r2SCAN+rVV10 predicts that LiAgSO₄ (I-4, No. 82) has a computed VBM–CBM gap of 3.10 eV.
r2SCAN predicts that SrGa₂Sb₂O₇ (R32, No. 155) has a crystallographic density Dx of 4.77 g/cm3, an energy relative to competing phases of 32 meV per atom and a cohesive energy of 4.72 eV atom⁻¹.
r2SCAN predicts that the thallium antimonide TlSb₂ (Imma, No. 74) has an E_form of 0.10 eV atom⁻¹.
r2SCAN predicts that the lanthanum copper silicide LaCuSi₃ (I4mm, No. 107) has an E_form of -0.42 eV atom⁻¹.
r2SCAN+rVV10, from the optical spectrum predicts that La₄Ac₂B₂N₇ (C2/m, No. 12) (wavelength: 633, thickness: 10) has an intraband plasma frequency of 1.40 eV.
DD-r2SCANH with spin-orbit coupling predicts that RbTaB₆O₁₂ (R-3c, No. 167) has a computed VBM–CBM gap of 8.56 eV.
r2SCAN+U predicts that AgMnIO₆ (R3, No. 146) has an atomic volume of 13.5 Å3/atom.
anisotropic Eliashberg theory in PBEsol predicts that the zirconium tantalum carbide ZrTa₃C₄ (P4/mmm, No. 123) has a critical temperature within the anisotropic Migdal–Eliashberg formalism of 7.4 K.
r2SCAN predicts that intermetallic SrPtAl (P4/nmm, No. 129) has a crystallographic density Dx of 7.30 g/cm3, an energy relative to competing phases of -11 meV per atom, a cohesive energy of 4.64 eV atom⁻¹ and a N(EF) of 0.59 per eV per atom.
Measurements on Bi2O2(TeO3) (Aem2) find a band gap of 3.21 eV. r2SCAN+rVV10 predicts that Bi2O2(TeO3) (Aem2) has a computed Eg^dir of 2.48 eV.
r2SCAN gives Rb₂ZnGeSe₄ (I-4, No. 82) an E_form of -0.96 eV atom⁻¹.
DD-r2SCANH with spin-orbit coupling predicts that ferroelectric RbH₂PO₄ has a computed VBM–CBM gap of 10.09 eV.